First-principles data

Calculations on monoclinic Gd$_{2}$MoO$_{6}$ (C2/c) with r2SCAN+U, at 300 K with vibrations yield a V(300 K) from r2SCAN+U including phonons of 13.37 A^3/atom.
Calculations on Ca2MnF6 (P-3m1) with r2SCAN+U, at 300 K with vibrations yield a V(300 K) from r2SCAN+U including phonons of 13.10 A^3/atom.
Calculations on double perovskite Ba$_{2}$MoNiO$_{6}$ (Fm$\bar{3}$m) with r2SCAN+U, at 300 K with vibrations yield a V(300 K) from r2SCAN+U including phonons of 13.30 A^3/atom. Measurements on it find a volume of 13.03 Å³/atom (diffraction).
With r2SCAN+U, at 300 K with vibrations, we obtain for A-site-ordered perovskite Cr$_{4}$LaMn$_{3}$O$_{12}$ a V(300 K) from r2SCAN+U including phonons of 10.26 A^3/atom.
Calculations on monoclinic HfO$_{4}$V (P2/c) with r2SCAN+U, at 300 K with vibrations yield a V(300 K) from r2SCAN+U including phonons of 10.38 A^3/atom.